SrCuO2 in Cmcm, element: Cu by PBEsol+U+V (U and V by linear response) → band gap calculated with PBEsol+U+V 2.42 eV [measured: band gap 1.42 eV (single crystal, 300 K, polarized absorption)]